Calculated properties

## Rb2 Se4 Sn2 Sr1 (C2/m)
PET-MAD-S 1.6 (machine-learned potential) results
volume: 33 Å3/atom

## Y2Sc2InN5 (R3m)
r²SCAN+D3(BJ) results
volume: 13 Å3/atom

## Cl3 Sn1 (C2/m), at a pressure of 2 GPa
HSE06+D3 results
remark: doubtful: the cells may differ in a second way, such as a distortion that only some of them made, so their differences needn't come from the stated change
volume: 29 Å3/atom

## antiperovskite Mg3NBi
PET-MAD-S 1.6 (machine-learned potential) results
volume: 17 Å3/atom

## MgP4 (P21/c)
PBEsol results
volume: 19 Å3/atom
experiment: volume 19.46 Å³/atom (diffraction)

## IGZO (R3m)
optPBE-vdW results
volume: 12 Å3/atom

## Ba2 Bi3 (Immm)
MACE-MPA-0 (machine-learned potential) results
volume: 40 Å3/atom
experiment: volume 38.43 Å³/atom (293 K, diffraction)

## O5 Sr2 Y2 (C2/m)
PBEsol results
volume: 16 Å3/atom

## Er1 Rb1 Te2 (R-3m)
HSE06 results
volume: 37 Å3/atom

## Cu2 Ga2 Sc1 Y1 (P-3m1), at a pressure of 9 GPa
PBEsol results
volume: 16 Å3/atom

## Ba2 La1 O6 Zr1 (C2/m), [010] axis strained uniaxially by -1.6%
HSE06 results
volume: 17 Å3/atom

## In2 Mg1 O6 Sn1 (R3)
PBEsol results
volume: 12 Å3/atom

## Ga3AlSbAs3 (Pmm2)
HSE06 results
volume: 24 Å3/atom

## ordered Sn0.375Ge0.625 (Cm), (001) biaxial strain, ε = +3%
PBEsol results
volume: 28 Å3/atom

## Al3 Co6 Cr2 V1 (Immm)
r²SCAN results
volume: 12 Å3/atom

## antiperovskite Ba3SnO (Pm-3m)
PET-OMAD-S (machine-learned potential) results
volume: 32 Å3/atom
experiment: volume 32.34 Å³/atom (diffraction)

## 4H-germanium, (11-20) biaxial strain, ε = +1.2%
Tersoff (force field) results
volume: 23 Å3/atom
experiment: unstrained Ge (Fd-3m): volume 22.64 Å³/atom (298 K, diffraction)

## K1 Sb3 Zn4 (P4/mmm)
MACE-MPA-0 (machine-learned potential) results
volume: 27 Å3/atom

## As1 Ga4 N1 P2 (R3m)
rMS-RPBEl results
volume: 19 Å3/atom

## vanadium monoselenide (P63/mmc), (0001) biaxial strain, ε = -1.6%
MACE-MPA-0 (machine-learned potential) results
remark: not the ground state
volume: 18 Å3/atom
experiment: unstrained VSe (P63/mmc): volume 16.59 Å³/atom (diffraction)

## BaRu2BP (I4mm)
HSE06 results
volume: 19 Å3/atom

## Rb2CuBi (Cmcm)
HSE06 results
volume: 39 Å3/atom

## Sb4Al3PAs6 (R3m)
rev-vdW-DF2 results
volume: 30 Å3/atom

## Cl1 F1 Na1 (I4/mmm)
PET-MAD-S 1.6 (machine-learned potential) results
volume: 17 Å3/atom